{"compound": "Zn2InAlO5", "space_group": "P63/mmc", "system": "+2% biaxial strain in the (0001) plane", "method": "DFT-PBEsol", "remark": "without LO-TO splitting", "ω_max(Γ) [1/cm]": 735}
{"compound": "B2 RuTi", "method": "DFT-PBE", "remark": "without LO-TO splitting", "ω_max(Γ) [1/cm]": 218}
{"compound": "SiGe", "space_group": "P-3m1", "system": "-4.5% uniaxial strain along [0001], other dimensions held", "method": "Tersoff (force field)", "remark": "without LO-TO splitting", "ω_max(Γ) [1/cm]": 550, "observed": "Si0.5Ge0.5 (diamond-type random alloy, Fd-3m): highest zone-centre phonon = 490 cm⁻¹ (film, 300 K, Raman scattering)"}
{"compound": "SbGaNAs", "space_group": "Pm", "method": "PET-OMat-S (machine-learned potential)", "remark": "without LO-TO splitting", "ω_max(Γ) [1/cm]": 703}
{"compound": "HfNF", "space_group": "F-43m", "method": "PET-MAD-S 1.6 (machine-learned potential)", "remark": "without LO-TO splitting", "ω_max(Γ) [1/cm]": 560}
{"compound": "SiCu₃", "space_group": "Pm-3m", "system": "on the lattice of PtCu3", "method": "DFT-PBE", "remark": "without LO-TO splitting", "ω_max(Γ) [1/cm]": 216}
{"compound": "Al₂AsSb", "space_group": "P3m1", "method": "PET-OMAD-S+D3(BJ) (machine-learned potential)", "remark": "without LO-TO splitting", "ω_max(Γ) [1/cm]": 364}
{"compound": "GaAlP₂", "space_group": "R3m", "system": "on the lattice of GaAlAs2", "method": "DFT-PBEsol", "remark": "without LO-TO splitting", "ω_max(Γ) [1/cm]": 376}
{"compound": "NiCuZn₂", "space_group": "Pmmm", "system": "+2.4% biaxial strain in the (010) plane", "method": "DFT-PBE", "remark": "without LO-TO splitting", "ω_max(Γ) [1/cm]": 227}
{"compound": "beta′-AgZn", "space_group": "Pm-3m", "method": "DFT-PBE", "remark": "without LO-TO splitting", "ω_max(Γ) [1/cm]": 146}
{"compound": "MgZnSn2O6", "space_group": "R3", "method": "SevenNet-0 (machine-learned potential)", "remark": "without LO-TO splitting", "ω_max(Γ) [1/cm]": 585}
{"compound": "hcp Pd", "space_group": "P63/mmc", "system": "+2% biaxial strain in the (10-10) plane, other dimensions held", "method": "DFT-r2SCAN", "remark": "without LO-TO splitting", "ω_max(Γ) [1/cm]": 187}